Calculated properties

Formula	Space group	Case	Theory	Volume per atom [Å³ per atom]	expt.
AlMo4Ti5	P4/mmm, tetragonal	-	MACE-MPA-0 (machine-learned potential)	16.0	-
TaPd2	Immm	-2.25% biaxial strain in the (100) plane	HSE06	15.5	unstrained TaPd2 (Immm): volume 15.36 Å³/atom (diffraction)